Simulation summary

With PBEsol, we obtain for tetragonal Mg2CdAsP (P-4m2) (4 + 4 superlattice) a ρ of 4.360 g/cm3, a mean nearest-neighbor separation of 2.642 Å, a length of lattice vector a of 3.837 Å, a c-axis lattice parameter of 27.62 Å, an average bond length from As to its 7 closest atoms of 2.743 Å and an average bond length from P to its 7 closest atoms of 2.702 Å.
Calculations on a sheet of PbCl2 (two layers, parallel, Cl over Cl) with HSE06@PBE yield a conduction band minimum below the vacuum level of 4.05 eV.
Calculations on MgLaScO4 (I4mm) (1 + 1 superlattice) with MACE-MPA-0 (machine-learned potential) yield a maximum phonon frequency at Γ (simulation cell) of 753.4 cm-1.
With HSEsol, we obtain for HfZrTi2O8 (C222) a calculated band-gap energy of 3.72 eV.
Calculations on orthorhombic Al3PSbAs (Pmm2) (2 + 2 superlattice) with PBEsol yield an electron effective mass m* of 0.34 m₀.
With PW91, we obtain for a 2D form of tungsten diselenide (WSe2) (two layers, parallel, Se over a hollow) (remark: doubtful) an E_vac − E_VBM of 4.99 eV.
Calculations on greenockite (cadmium sulfide) with Stillinger-Weber (force field) yield a V/N of 24.8 Å³/atom. Experiment gives it a volume of 25.12 Å³/atom (diffraction).
Calculations on monoclinic ordered KBr0.25Cl0.25I0.5 (Cm) (1 + 1 superlattice) with LDA yield a V/N of 34.4 Å³/atom.
With LDA, we obtain for a 2D form of BiSbSe3 a conduction band minimum below the vacuum level of 5.28 eV.
With r2SCAN, we obtain for orthorhombic Ca-La-Pb-Sn compound CaLaPbSn5 (Pmm2) (1 + 1 superlattice) an electronic DOS in a window of about ±0.4 eV centered on the Fermi energy of 0.428 states/eV per atom.
Calculations on tetragonal zirconium nickel platinum germanide (Zr2NiPtGe2) (P-4m2) (2 + 2 superlattice) with PET-OMat-S (machine-learned potential) yield a ΔH_f of -0.87 eV per atom.
Calculations on rhombohedral InScGaAlO6 (R3) (2 + 2 superlattice) with LDA yield an electron effective mass m* of 0.35 m₀.
With LDA, we obtain for tetragonal Hf-Bi-Zn compound HfBiZn (P4/mmm) (1 + 1 superlattice) an electronic DOS in a window of about ±0.4 eV centered on the Fermi energy of 0.628 states/eV per atom.
With r2SCAN, we obtain for a 2D form of gallium selenide (GaSe) (two layers, parallel, Se over a hollow) an E_vac − E_VBM of 5.72 eV.
Calculations on orthorhombic WSiGe (Cmme) (2 + 2 superlattice) with LDA yield an elastic Debye temperature θ_D of 540.9 K.
Calculations on orthorhombic Sb3AlAs4 (Pmm2) with MACE-MPA-0 (machine-learned potential) yield a V/N of 26.0 Å³/atom.
With rVV10, we obtain for monoclinic ordered Ta0.5Nb0.5MoS4 (Pm) (1 + 1 superlattice) an electronic DOS in a window of about ±0.4 eV centered on the Fermi energy of 0.535 states/eV per atom, a Voigt–Reuss–Hill shear modulus of 32.59 GPa, a polycrystalline Young's modulus (Hill) of 81.71 GPa and a Poisson's ratio (Hill) of 0.254.
Calculations on a 2D form of Y2Te2Se (two layers, turned 180°, Te over Te) with r²SCAN+D3(BJ)-ATM yield a calculated smallest direct gap of 1.844 eV.
Calculations on orthorhombic ordered In0.5Ga0.5S (Pmn21) with HSE06@PBE yield a calculated band-gap energy of 1.99 eV.
Calculations on Zn6SSe5 (Cm) with GLLB-SC yield a harmonic average of the effective mass of holes over crystal directions of 0.363 m₀.
Calculations on tetragonal ordered Mg0.25Cd0.75Se0.5S0.5 (P-42m) (2 + 2 superlattice) with MACE-MPA-0 (machine-learned potential) yield a bulk elastic modulus of 45 GPa.
With LDA, we obtain for a 2D form of ZrSSe (two layers, turned 180°, Se over Zr) a conduction band minimum below the vacuum level of 5.44 eV.
With PBEsol, we obtain for tetragonal ordered Sr0.5Ba0.5Hf0.5Zr0.5O3 (P4/mmm) (2 + 2 superlattice) a V/N of 14.2 Å³/atom.
Calculations on Ta2TiWC2N2 (P3m1) (2 + 2 superlattice) with PBE yield a ΔH_f of -0.59 eV per atom.
With PBEsol, we obtain for tetragonal silicon diselenide (SiSe2) (I-42d) (remark: doubtful) a harmonic average of the effective mass of holes over crystal directions of 0.468 m₀.
With r²SCAN+D3(BJ), we obtain for a 2D form of Al2GeI2 a workfunction of 4.48 eV.
With PBEsol, we obtain for PdRuFe4 (Cmmm) (1 + 1 superlattice) a net spin moment of 1.91 Bohr magnetons per atom.
Calculations on anatase titanium dioxide with PBEsol yield a bulk elastic modulus of 192 GPa. Experimentally, it has a bulk modulus of 190 GPa (anatase, 298 K, isothermal).
With PBE+D3(BJ), we obtain for a sheet of BiSbTe3 (two layers, parallel, Te over a deeper Te) a length of lattice vector a of 4.307 Å, a mean nearest-neighbor separation of 3.056 Å, a thickness between the outermost atoms of 17.52 Å and a center-to-center interlayer distance of 10.05 Å.
With r2SCAN, we obtain for CoNiCu (P3m1) an electronic DOS in a window of about ±0.4 eV centered on the Fermi energy of 0.894 states/eV per atom, an electron spin polarization in an energy window around E_F of -67.31 % and a largest local magnetic moment (spin contribution) of 1.943 Bohr magnetons.
Calculations on fcc gold with r2SCAN yield a V/N of 17.6 Å³/atom. As measured, it has a volume of 16.88 Å³/atom (293 K, diffraction).
With PBE, we obtain for trigonal niobium titanium molybdenum nitride (Nb2TiMoN4) (P-3m1) (1 + 1 superlattice) a ρ of 7.669 g/cm3, a mean nearest-neighbor separation of 2.184 Å, a length of lattice vector a of 2.913 Å, a c-axis lattice parameter of 11.36 Å, an average bond length from Mo to its 6 closest atoms of 2.190 Å and an average bond length from Ti to its 6 closest atoms of 2.151 Å.